ScCl3 in R-3 by vdW-DF2 → volume 27.4 Å^3/atom; vs experimental value: volume = 26.11 Å³/atom (293 K, diffraction)
cyanospinel potassium tetracyanomercurate by r2SCANh → volume 23.9 Å^3/atom; vs experimental value: volume = 23.61 Å³/atom (diffraction)
tetraberyllium boride in P4/nmm by RPBE → length of lattice vector a 3.374 Å, cell parameter along the c axis 7.059 Å; vs experimental value: a = 3.369, c = 7.05 Å (diffraction)
D022 VNi3 in I4/mmm by RPBE → heat of formation -0.23 eV/atom
SbTeI in C2/m by revPBE (remark: it relaxed far from the starting structure) → length of lattice vector a 19.453 Å, length of lattice vector b 4.366 Å, cell parameter along the c axis 11.656 Å, beta 139.39 degrees; vs experimental value: a = 13.698, b = 4.229, c = 9.191 Å (monoclinic, single crystal, single-crystal XRD, on the paper's own axes)
Ni12Yb2P7 in P-6 by DFT (PBE) → net magnetization 0.00 Bohr magnetons per atom
kamiokite (Mo3Fe2O8) by RPBE (remark: in its own antiferromagnetic order) → net magnetization 0.00 Bohr magnetons per atom
zinc-blende BP in F-43m by HSE06 hybrid DFT → volume 11.6 Å^3/atom; vs experimental value: volume = 11.77 Å³/atom (diffraction)
MAX-phase Ti2GeC by r2SCAN meta-GGA → longitudinal sound velocity 7.52 km s⁻¹, shear wave velocity 4.50 km s⁻¹, Debye temperature θD 626 K; vs experimental value: Debye temperature = 728 K (211 MAX phase, from elastic constants)
alpha-niobium dioxide in I41/a, single point on the r2SCAN geometry by r2SCAN with independent particles and HSE06's gap (remark: at long wavelengths) → n 2.89, birefringence δ 0.284
hambergite (Be2BO4H) by revPBE+D3 → heat of formation -2.23 eV/atom
orpiment (arsenic(III) sulfide) by DFT (PBEsol) → length of lattice vector a 4.060 Å, length of lattice vector b 9.516 Å, cell parameter along the c axis 12.157 Å, beta 109.03 degrees; vs experimental value: a = 4.22, b = 9.57, c = 11.46 Å (monoclinic layered orpiment, powder XRD, on the paper's own axes)